compound	symmetry	case	experimental value	method	volume [Å³/atom]
C54 TiSi$_{2}$	Fddd	(001)-plane biaxial strain: +2%	unstrained TiSi2 (Fddd): volume = 14.14 Å³/atom (diffraction)	MACE-MPA-0 (machine-learned potential)	14.5
ordered AlAs$_{0.5}$Sb$_{0.5}$	P3m1	(0001)-plane biaxial strain: -2%	-	PET-OMat-S (machine-learned potential)	26.0